DFT results

According to DSH, Na2AgTlF6 in R3 has a theoretical max. energy gap near E_F of 6.204 eV and a theoretical HOMO-LUMO gap of 6.204 eV. According to LAK, a Pb dopant on a Ga site in BaSr2GaO4F in I4/mcm (1 in 4) has a theoretical max. energy gap near E_F of 1.764 eV and a theoretical HOMO-LUMO gap of 0.904 eV. At the DFT (r2SCAN) level, NaCa3RuO6 in R-3c (remark: not the ground state) shows a theoretical max. energy gap near E_F of 1.123 eV and a theoretical HOMO-LUMO gap of 1.123 eV. At the HSEsol+SOC level, an Ag dopant on an Au site in BaScAuS3 in Cmcm (1 in 6) shows a theoretical max. energy gap near E_F of 1.969 eV and a theoretical HOMO-LUMO gap of 1.969 eV. According to r2SCAN+rVV10, MgCoO3 in R-3 has a theoretical max. energy gap near E_F of 1.073 eV and a theoretical HOMO-LUMO gap of 0.000 eV. According to hybrid DFT (HSE06), a Br dopant on a Te site in NaLiTe in Pnma (1 in 8) has a theoretical max. energy gap near E_F of 2.559 eV and a theoretical HOMO-LUMO gap of 0.000 eV. At the hybrid DFT (HSE06) level, a neutral O interstitial in Mg7ZnO8 in Cm (32-atom cell) shows a theoretical max. energy gap near E_F of 4.495 eV and a theoretical HOMO-LUMO gap of 4.495 eV. At the PBE0-1/3 level, SrCaPb in Pnma shows a theoretical max. energy gap near E_F of 1.546 eV and a theoretical HOMO-LUMO gap of 1.546 eV. According to DD-r2SCANH, Ag substituting for Au in FrAu3Se2 in P-3m1 (1 in 18) has a theoretical max. energy gap near E_F of 3.330 eV and a theoretical HOMO-LUMO gap of 3.330 eV. At the SCAN level, Sn2TiO4 in P42/mbc shows a theoretical max. energy gap near E_F of 1.258 eV and a theoretical HOMO-LUMO gap of 1.258 eV. Experimentally, it has a band gap of 1.5 eV (powder, surface photovoltage spectroscopy). At the hybrid DFT (HSE06) level, a Ti dopant on a Sc site (site 3 of 5) in Sc5InGaN7 in R3m (20% Ti) shows a theoretical max. energy gap near E_F of 0.384 eV and a theoretical HOMO-LUMO gap of 0.000 eV. According to vdW-DF3-opt2, a Te dopant on an As site (6-fold site) in diarsenic triselenide in C2/m (1 in 12) has a theoretical max. energy gap near E_F of 0.488 eV and a theoretical HOMO-LUMO gap of 0.000 eV. Measurements on undoped As2Se3 (amorphous) find an optical gap of 1.75 eV (approximate). According to DFT (PBEsol), F substituting for O (next to 1 Nb) in Mg3Nb2O8 in C2/m (1 in 16) has a theoretical max. energy gap near E_F of 3.294 eV and a theoretical HOMO-LUMO gap of 0.594 eV. According to DFT (PBEsol), NaSrVF6 in P312 has a theoretical max. energy gap near E_F of 4.499 eV and a theoretical HOMO-LUMO gap of 0.140 eV. At the PBE0 level, Ga2AlBAs4 in Cm shows a theoretical max. energy gap near E_F of 2.014 eV and a theoretical HOMO-LUMO gap of 2.014 eV. At the hybrid DFT (HSE06) level, SnZrCl6 in R-3 shows a theoretical max. energy gap near E_F of 3.246 eV and a theoretical HOMO-LUMO gap of 3.246 eV.